Simulation summary

Rb3AgI4 (Cmmm), on the lattice of Rb3InI4 by DFT-HSE06 -> calculated lowest direct band-gap energy E_dir 3.763 eV
CaFe2O4-type strontium indate, +1.6% biaxial strain parallel to (001), zero out-of-plane strain by DFT-HSE06 -> calculated lowest direct band-gap energy E_dir 3.315 eV; vs experiment: unstrained SrIn2O4 (orthorhombic, Pnma): band gap 3.67 eV (powder, diffuse reflectance)
orthorhombic Hf2N2Se (Immm, no. 71) by DFT (LDA) -> calculated lowest direct band-gap energy E_dir 1.757 eV
B2PAs (P-4m2), +0.75% biaxial strain in the (100) plane by optB86b-vdW -> calculated lowest direct band-gap energy E_dir 1.306 eV
orthorhombic Ga3Al2AsSb4 (Imm2, no. 44), ε_[010] = +1.5%, uniaxial by r²SCAN-L -> calculated lowest direct band-gap energy E_dir 0.449 eV
tetragonal ordered Ge0.25Si0.75 (I-42d, no. 122), ε_[100] = -3%, uniaxial by DFT-HSE06 -> calculated lowest direct band-gap energy E_dir 1.081 eV, E_strain 7.366 meV per atom, uniaxial tensile stress (negative in compression) -3.701 GPa
monoclinic SnTeSe4 (C2/m, no. 12) by sX-LDA -> calculated lowest direct band-gap energy E_dir 0.778 eV, harmonic average of the effective mass of holes over crystal directions 0.405 m₀
monoclinic In3AsS2Se4 (Cm, no. 8), lattice fixed to that of Sb3AsS2Se4 by HSE06+D3(BJ) -> calculated lowest direct band-gap energy E_dir 1.246 eV